TiRh2Si in Pnma, No. 62; GGA-PBE; computed E_gap 0.00 eV
Ga4Mn3Si3N10 in C2, No. 5; r²SCAN; computed E_gap 1.62 eV
Li5ON in R3m, No. 160; HSE; computed E_gap 3.78 eV
ThBaI6 in Pmma, No. 51; r²SCAN; computed E_gap 1.72 eV
EuHfS3 in Pnma; r²SCAN; computed E_gap 0.15 eV
UO in R-3m, no spin; r²SCAN; computed E_gap 0.00 eV
HfAg2Tl2Se4 in P42/mcm, No. 132; HSE; computed E_gap 1.96 eV
BiAg3Se3 in R3c, No. 161; HSE; computed E_gap 1.12 eV
TaTiN3 in R3c, No. 161; r²SCAN; computed E_gap 1.46 eV
GaInHgTe4 in I-4, No. 82; DD-r²SCANH with spin-orbit coupling; computed E_gap 1.24 eV
HfNH in F-43m, No. 216; HSE06 with spin-orbit coupling; computed E_gap 3.03 eV
iron(IV) fluoride in I4/mmm, No. 139; r²SCAN+U; computed E_gap 1.48 eV
rocksalt yttrium monobismuthide; HSE; computed E_gap 0.00 eV [lab value: band gap 0 eV (metallic, no gap)]
RbCsSe2 in P-62m, No. 189; HSE; computed E_gap 2.03 eV
HfOSe in R-3m; HSE; computed E_gap 2.35 eV
holmium sesquisulfide in R-3c, No. 167; HSE (remark: 4f levels left out); computed E_gap 3.38 eV [lab value: Ho2S3 (monoclinic, P21/m): band gap 2.58 eV]
delafossite silver cobaltite in R-3m, No. 166; HSE; computed E_gap 2.74 eV
delafossite LuAgO2 in R-3m; r²SCAN; computed E_gap 2.48 eV
barium monoselenide in Cmcm, No. 63; QSGW; computed E_gap 3.72 eV [lab value: BaSe (phase not stated): band gap 3.42 eV (2 K, indirect, X-Γ)]
TaB3 in P-62m, No. 189; r²SCAN; computed E_gap 0.00 eV
defect chalcopyrite cadmium aluminum sulfide; DD-RSH-CAM with spin-orbit coupling; computed E_gap 4.77 eV [lab value: band gap 3.94 eV (single crystal, 85 K, transmittance and reflectance)]
Bi2Ba4O in I4mm, No. 107; HSE; computed E_gap 1.07 eV
Mn2VSn in Fm-3m; GGA-PBEsol; computed E_gap 0.00 eV
Li3Ga7 in R-3m; r²SCAN; computed E_gap 0.00 eV
HfNi2Te2 in P21/m, No. 11; r²SCAN; computed E_gap 0.00 eV
KHSO5·H2O in C2/c; r²SCAN+rVV10; computed E_gap 5.45 eV
H3PO2 in P21, No. 4; optB86b-vdW; computed E_gap 5.37 eV
PmMg4Zn2 in Fmmm; r²SCAN (remark: 4f levels left out); computed E_gap 0.00 eV
MnLaAsO6 in P312, No. 149; HSE; computed E_gap 4.41 eV
YCsTe2 in P63/mmc, No. 194, start: r²SCAN; GW (G₀W₀@r²SCAN); computed E_gap 2.64 eV
WCaN2 in P63/mmc, No. 194; r²SCAN; computed E_gap 0.34 eV
Tc2MnCaO6 in R3, No. 146; HSE; computed E_gap 2.78 eV